First-principles data

crystal, space group, system, theory, volume [Å³ per atom], expt.
FeGa11Se30, P1, -, r2SCAN+rVV10, 25, -
Sr6Mn3FeO14, "Amm2, No. 38", -, r²SCAN, 12, -
ErBi17Sc6O36, "P1, No. 1", nonmagnetic calculation, r2SCANh, 16, -
V2Te2O9, "Fdd2, No. 43", -, r2SCAN+rVV10, 13, volume 13.21 Å³/atom (diffraction)
LaMgSb2, P4/nmm, -, r²SCAN, 28, -
ErAgPb, "P-62m, No. 189", -, r²SCAN, 24, -
Cs2V4O9, "I-42d, No. 122", -, r²SCAN, 17, -
Y5Te7, C2/m, -, r2SCAN+rVV10, 33, -
PrMnO4, I41/amd, -, r²SCAN, 15, -
Ba3Er2O5I2, "I4/mmm, No. 139", -, r²SCAN, 23, -
CaSb4Te7, "P-3m1, No. 164", -, vdW-DF3-opt2, 33, -
ScCu4P2, "P42/mnm, No. 136", -, r²SCAN, 13, -